Simulation summary

Q: What does DFT-HSE06 give for BaZrO₃ (barium zirconate) (#167)?
A: The cell parameter a is 5.929 Å, the c-axis length is 14.52 Å and the mass per unit volume is 6.231 g/cm³.
As measured, BaZrO3 (Pm-3m) has a density of 6.26 g/cm³ (pycnometry).

Q: What does DFT-HSE06 give for CaYCuZn (F-43m)?
A: The stiffness matrix element C44 is 31.27 GPa, the Poisson's ratio (Hill) is 0.267, the longitudinal sound velocity vl (polycrystalline) is 4.270 km s⁻¹, the polycrystalline transverse sound velocity is 2.409 km s⁻¹ and the elastic-constant Debye temperature TD is 280.9 K.

Task: estimate the MGGAC result for Ti₃InO (#221).
Answer: magnetic moment 0.61 Bohr magnetons per atom

Q: What does DFT-PBEsol give for YRhAuIn (#47)?
A: The calculated band gap is 0.00 eV.

Task: estimate the DFT-PBEsol result for CdZn₃Se₃Te (#25) (under uniaxial strain of +1.2% in the [010] direction) (remark: without LO-TO splitting).
Answer: top zone-centre optical mode 217 1/cm

Task: estimate the HSE12 result for vacancy-ordered double perovskite cesium zirconium iodide.
Answer: calculated band gap 3.09 eV

Task: estimate the DFT-HSE06 result for Hf2RhAu3 (P4mm).
Answer: density of states within about 0.2 eV of the Fermi energy 0.347 states/eV per atom

Q: What does PET-OMat-S (machine-learned potential) give for cubic antiperovskite Ca₃GeO (under uniaxial strain of +0.75% in the [001] direction)?
A: The strain energy is 0.385 meV atom⁻¹ and the uniaxial stress (+ tensile, − compressive) is 0.794 GPa.

Q: What does SG4 give for In₂Sb (#12)?
A: The volume is 25.9 A^3/atom.

Task: estimate the DD-r²SCANH result for ZnAsS₃ (#12) (+1.5% (001) biaxial strain).
Answer: calculated band gap 2.86 eV

Task: estimate the DFT (LDA) result for hcp strontium.
Answer: density of states within about 0.2 eV of the Fermi energy 1.355 states/eV per atom, mean Fermi velocity ⟨vF⟩ 2.153 10⁵ m/s, Hill shear modulus 6.15 GPa, Young's modulus (Voigt–Reuss–Hill average) 15.98 GPa, energy relative to fcc 2.39 meV atom⁻¹ and Poisson's ratio (Hill) 0.299
In experiments on Sr (Fm-3m), the shear modulus is 6.03 GPa. In experiments on Sr (fcc, Fm-3m), the Young's modulus is 16 GPa. In experiments on Sr (α (A1), Fm-3m), the Poisson's ratio is 0.28 (298 K).

Q: What does DFT-HSE06 give for TaMo₂ (#227)?
A: The density of states within about 0.2 eV of the Fermi energy is 0.622 states/eV per atom, the Hill shear modulus is 67.13 GPa, the Young's modulus (Voigt–Reuss–Hill average) is 185.3 GPa, the stiffness matrix element C11 is 317.7 GPa, the stiffness matrix element C12 is 227.6 GPa and the stiffness matrix element C44 is 87.70 GPa.

Task: estimate the DFT-r2SCAN result for AlVO4 (F-43m) (+2% biaxial strain in the (001) plane, other dimensions held) (remark: without LO-TO splitting).
Answer: top zone-centre optical mode 999 1/cm

Q: What does HSEsol give for Co₅Li (#123)?
A: The magnetic moment is 1.53 Bohr magnetons per atom.

Task: estimate the DFT-PBEsol result for Fr₂Ag₃Cl₅ (#12).
Answer: effective mass of electrons 0.36 m_e

Q: What does PBEsol+D3(BJ) give for chalcopyrite magnesium germanium phosphide (remark: without LO-TO splitting)?
A: The top zone-centre optical mode is 396 1/cm.

Task: estimate the rigid-ion Morse (force field) result for NiAs-type barium oxide (remark: without LO-TO splitting).
Answer: top zone-centre optical mode 464 1/cm
Measurements on BaO (Fm-3m) find a highest zone-centre phonon of 146 cm⁻¹ (infrared TO mode).

Task: estimate the v2-sregTM result for B₄N₃As (#156) (-1.2% (0001) biaxial strain).
Answer: density of states within about 0.2 eV of the Fermi energy 0.179 states/eV per atom

Task: estimate the rSCAN result for B₃N₂P (#119) (pressure: 5 GPa).
Answer: volume 7.5 A^3/atom

Task: estimate the DFT-PBEsol result for Ag₂ZnIn (#160).
Answer: stiffness matrix element C13 55.80 GPa, stiffness matrix element C33 69.69 GPa, stiffness matrix element C44 7.61 GPa, directionally averaged bare plasma frequency 7.637 eV, ħω_p,ab 7.856 eV and intraband plasma frequency ωp (E ∥ c) 7.178 eV

Task: estimate the DFT-r2SCAN result for Ge2Si (I4/mcm).
Answer: mass per unit volume 5.425 g/cm³, average nearest-neighbor distance 2.637 Å, cell parameter a 6.275 Å, c-axis length 5.390 Å and average Ge-site bond length (15 nearest neighbors) 3.118 Å

Task: estimate the DFT-PBEsol result for EuAgSeF (#129) (under uniaxial strain of +1% in the [110] direction) (remark: without LO-TO splitting).
Answer: top zone-centre optical mode 275 1/cm

Task: estimate the HISS+SOC result for 2H-tungsten diselenide.
Answer: calculated band gap 1.49 eV
When it is measured, the band gap is 1.2 eV (2H, bulk, indirect).

Q: What does DFT-r2SCAN give for Ru2PtAl3 (Cmmm)?
A: The formation energy is -0.95 eV atom⁻¹.